{"formula": "sodium magnesium phosphide NaMgP", "sg": "P6₃mc", "xc": "LDA", "a [angstrom]": 4.245, "c-axis lattice parameter [angstrom]": 9.028, "ρ_calc [g/cc]": 1.845, "average nearest-neighbor distance [angstrom]": 2.610, "shortest bond length from Mg to its first coordination sphere [angstrom]": 2.481, "maximum first-shell Mg–neighbour separation r_max [angstrom]": 2.481}
{"formula": "magnesium metagermanate", "sg": "C2/m", "case": "+1.5% uniaxial strain along [100]", "xc": "PBE", "a [angstrom]": 13.07, "lattice parameter b [angstrom]": 3.057, "c-axis lattice parameter [angstrom]": 5.827, "ρ_calc [g/cc]": 4.218, "average nearest-neighbor distance [angstrom]": 1.820, "shortest bond length from Ge to its first coordination sphere [angstrom]": 1.733, "observed": "unstrained MgGeO3 (ilmenite, R-3): density 4.97 g/cm³"}
{"formula": "PtNiAgCu5", "sg": "Pmm2", "case": "+0.75% uniaxial strain along [001]", "xc": "PBEsol", "a [angstrom]": 3.582, "lattice parameter b [angstrom]": 3.722, "c-axis lattice parameter [angstrom]": 7.433, "ρ_calc [g/cc]": 11.38, "average nearest-neighbor distance [angstrom]": 2.521, "shortest bond length from Ag to its first coordination sphere [angstrom]": 2.583}
{"formula": "ordered Mg₀.₆Zn₀.₄O", "sg": "C2/m", "xc": "PBEsol", "a [angstrom]": 9.941, "lattice parameter b [angstrom]": 2.998, "c-axis lattice parameter [angstrom]": 7.328, "ρ_calc [g/cc]": 4.957, "average nearest-neighbor distance [angstrom]": 2.106, "conventional unit cell angle β [deg]": 119.5}
{"formula": "hafnium tantalum niobium nitride HfTaNb₂N₄", "sg": "C2/m", "case": "-1% uniaxial strain along [100]", "xc": "PBE", "a [angstrom]": 10.30, "lattice parameter b [angstrom]": 3.153, "c-axis lattice parameter [angstrom]": 5.509, "ρ_calc [g/cc]": 11.31, "average nearest-neighbor distance [angstrom]": 2.186, "shortest bond length from N to its first coordination sphere [angstrom]": 2.159}
{"formula": "yttrium(III) oxide", "sg": "R3̄c", "case": "-0.8% biaxial strain in the (11-20) plane", "xc": "PBE", "a [angstrom]": 5.779, "c-axis lattice parameter [angstrom]": 15.07, "ρ_calc [g/cc]": 5.127, "average nearest-neighbor distance [angstrom]": 2.235, "shortest bond length from O to its first coordination sphere [angstrom]": 2.235, "maximum first-shell O–neighbour separation r_max [angstrom]": 2.364, "observed": "unstrained Y2O3 (Ia-3): density 5061 kg/m³ (single crystal, 300 K)"}
{"formula": "molybdenum digermanide", "sg": "Pnma", "case": "-1.5% biaxial strain in the (001) plane", "xc": "PBEsol", "a [angstrom]": 6.227, "lattice parameter b [angstrom]": 3.383, "c-axis lattice parameter [angstrom]": 8.622, "ρ_calc [g/cc]": 8.820, "average nearest-neighbor distance [angstrom]": 2.562, "shortest bond length from Mo to its first coordination sphere [angstrom]": 2.569, "observed": "MoGe2 (Pnma): a = 6.343, b = 3.451, c = 8.582 Å (diffraction, on the paper's own axes); unstrained MoGe2 (β, MoSi2 type, I4/mmm): density 8.91 g/cm³ (calculated from X-ray cell)"}
{"formula": "TaWSSe₃", "sg": "P3m1", "xc": "PBE+D3(BJ)", "a [angstrom]": 3.319, "c-axis lattice parameter [angstrom]": 12.55, "ρ_calc [g/cc]": 8.793, "average nearest-neighbor distance [angstrom]": 2.524}